| Compound | Symmetry | Case | Method | Remark | Result | measured |
|---|---|---|---|---|---|---|
| Hf2GeN | #194 | - | SevenNet-l3i5 (machine-learned potential) | - | volume 15.2 Å³/atom | - |
| ScZn2GaAl | #44 | - | PET-OMat-S (machine-learned potential) | - | formation energy -0.30 eV/atom | - |
| KCuSe | #187 | - | r2SCANh | - | theoretical smallest direct gap 1.216 eV | - |
| BaAg2SiS3Se | #1 | - | optB88-vdW | - | formation energy -1.01 eV/atom | - |
| B2AsP | #115 | SL with (m, n) = (2, 2) | HSE06 | - | theoretical band gap 1.73 eV | - |
| Cr10MnCu | #12 | - | SevenNet-l3i5 (machine-learned potential) | - | formation energy 0.07 eV/atom | - |
| Ba2TlInSb2 | #8 | - | HSE06 | - | theoretical band gap 0.72 eV | - |
| Cu2GaBS4 | #82 | under uniaxial strain of +1.5% in the [100] direction | HSE06 | - | volume 16.6 Å³/atom | - |
| AuIn | Pnma | - | HSE06 | - | formation energy -0.23 eV/atom | AuIn (phase not stated): formation enthalpy = -10.8 kcal/mol, or -0.234 eV/atom (298.15 K) |
| L10 CoPt | P4/mmm | -1.2% uniaxial strain along [110] | BEEF-vdW | - | density of states within about 0.2 eV of the Fermi level 1.113 states/eV per atom; mean Fermi velocity 3.793 10⁵ m/s; spin polarisation near the Fermi level -65.93 %; largest spin moment on one atom 1.935 μB; energy relative to the unstrained cell 1.020 meV/atom; uniaxial stress, positive in tension -2.082 GPa | CoPt (P4/mmm): ordered moment = 1.7 μB (for Co, on a powder) |
| LaIr | #194 | - | HISS | - | volume 25.0 Å³/atom | - |
| Nb2Ni3Co | #166 | - | r2SCAN-L | - | density of states within about 0.2 eV of the Fermi level 1.573 states/eV per atom | - |
| Au2HgSnTe4 | I-42m | - | MACE-MPA-0 (machine-learned potential) | without LO-TO splitting | highest zone-center phonon 138 cm-1 | - |
| Zr3GaN | #63 | - | r2SCAN | - | formation energy -1.20 eV/atom | - |
| MgSbO2F | #11 | under uniaxial strain of -2% in the [001] direction | r2SCAN+rVV10+SOC | - | volume 13.0 Å³/atom | - |
| LaNiBi2 | #129 | - | PBEsol | - | lowest optical phonon at the zone centre (negative if imaginary) -45.82 cm⁻¹ | - |
| AlZr2Au3 | #123 | - | r2SCAN | doubtful | density of states within about 0.2 eV of the Fermi level 0.708 states/eV per atom; Drude plasma energy (along c) 4.639 eV; resistivity times mean free path, ρλ (along c) 16.93 10⁻¹⁶ Ω m² | - |
| CsCl-type RhIn | Pm-3m | -3% biaxial strain in the (001) plane | PBEsol | - | lowest optical phonon at the zone centre (negative if imaginary) 172.3 cm⁻¹ | - |
| Sr2Zn2In2Al3Ga | #5 | - | r2SCAN | - | density of states within about 0.2 eV of the Fermi level 0.261 states/eV per atom | - |
| NbMoCN | R3m | at 10 GPa | HSE06 | - | lowest optical phonon at the zone centre (negative if imaginary) 180.6 cm⁻¹ | - |
| In2CO | R-3m | - | HSE06 | - | density of states within about 0.2 eV of the Fermi level 0.070 states/eV per atom | - |
| Si3C2Ge | #44 | - | HSE06 | - | volume 13.0 Å³/atom | - |
| half-Heusler ZrPdGe | - | - | AM05 | - | bulk modulus 144 GPa | - |
| YGaAl2 | #123 | - | r2SCAN | - | lattice constant a 4.216 Å; lattice constant c 4.284 Å; density 4.635 g/cm³; mean distance to the nearest neighbour 2.981 Å | - |